Simulation summary

- LiAg3Cl4 in P-43m, -3% biaxial strain in the (001) plane: r2SCAN volume 25 Å³/atom
- CaCo4O8 (calcium cobalt oxide) in R-3m, +2% [0001] uniaxial strain: PBE (remark: doubtful: the average over energy may be far from the value at the Fermi level itself, and can even change the other way) spin polarisation near the Fermi level -64.10 %
- ScCu2InO4 (scandium copper indium oxide) in P-3m1, -2% [1-100] uniaxial strain: HSE06 calculated band gap 1.9 eV
- GeZnO2 in P3m1: PBE density 4.437 g/cm³, mean distance to the nearest neighbour 1.987 Å, lattice constant a 3.252 Å, mean distance from the Ge site to its 4 nearest neighbours 2.376 Å
- intermetallic AgNiCu2Al4 in Pmmm: PBEsol (remark: doubtful: it includes the strain energy of another functional's geometry) formation energy -0.2 eV/atom
- Ru2GeSi in P21, +1.6% [001] uniaxial strain, lateral dimensions fixed: HSE06@PBE (remark: doubtful: the gap is so narrow that the bands may be crossed or inverted) calculated band gap 0.1 eV [experiment: unstrained RuSi0.5Ge0.5 (alloy, P213): band gap 0.2 eV (electrical transport)]
- Ga2AlSb3 (gallium aluminum antimonide) in Imm2: PET-MAD-S 1.6+D3(BJ) (machine-learned potential) volume 29 Å³/atom
- intermetallic Sc4Mn7Al in P-3m1, -3% [11-20] uniaxial strain: LDA density of states within about 0.4 eV of the Fermi level 1.112 states/eV per atom
- CdZnSSe in Pmm2, +0.8% uniaxial strain along [001]: PBE energy relative to the unstrained cell 0.173 meV/atom, uniaxial stress, positive in tension 0.310 GPa
- Ge5C7 in Cm, biaxial ε∥ = -0.75%, (010) plane: PBEsol density of states within about 0.4 eV of the Fermi level 0.177 states/eV per atom, energy relative to the unstrained cell 0.697 meV/atom, mean in-plane stress, positive in tension -1.152 GPa
- Ti4S7Te in Pm, (001) biaxial strain, ε∥ = +2%, ε⊥ = 0: PBE+D3(BJ) energy relative to the unstrained cell 7.443 meV/atom, mean in-plane stress, positive in tension 3.229 GPa
- MgGeO3 in I4/mcm: PBE calculated band gap 2.2 eV [experiment: MgGeO3 (Pbca): optical gap 5.68 eV (polycrystal, 295 K, diffuse reflectance)]
- W4Se7Te in Cm: PBE+D3(BJ) (remark: doubtful) electron effective mass 0.45 m_e
- PdCrO2 in C2/m: WC density of states within about 0.4 eV of the Fermi level 0.320 states/eV per atom, largest spin moment on one atom 2.343 μB [experiment: PdCrO2 (delafossite, R-3m): ordered moment 2.2 μB (single crystal, for Cr, 2 K, single-crystal neutron diffraction)]
- BiCuSeO in P4/nmm, under 5 GPa: HSE06 calculated smallest direct gap 1.490 eV
- BaSiCS, sheet, keeping the PbSiCS lattice: PBEsol (remark: doubtful) electron affinity 4.6 eV
- PbO (lead oxide) in Fm-3m: LDA (remark: doubtful: it includes the strain energy of another functional's geometry) energy relative to the Pbcm structure 150.1 meV/atom
- Pb2SSe in C2/m: PET-OMat-S (machine-learned potential) volume 29 Å³/atom
- GaB2N2P in Amm2, keeping the AlB2N2P lattice: r²SCAN+rVV10 (remark: doubtful) hole mass (harmonic mean over directions) 0.701 m_e
- In2PAs in P3m1: RPBE (remark: without LO-TO splitting) highest zone-center phonon 303 cm-1
- YInGa2O6 in R3, on the lattice of ScInGa2O6: PBE mean distance to the nearest neighbour 1.988 Å, mean distance from the Y site to its 6 nearest neighbours 2.256 Å
- HfVTi2O8 (hafnium vanadium titanium oxide) in Cmm2: SevenNet-0 (machine-learned potential) (remark: without LO-TO splitting) highest zone-center phonon 761 cm-1
- GeSe, sheet, +0.8% biaxial strain in its plane: PBEsol mean distance to the nearest neighbour 2.501 Å, height between the outermost atoms 2.626 Å, shortest distance from Se to its first shell of neighbours 2.501 Å, longest distance from Se to its first shell of neighbours 2.672 Å
- Sc2AgCuCl8 in P-4: PBEsol volume 28 Å³/atom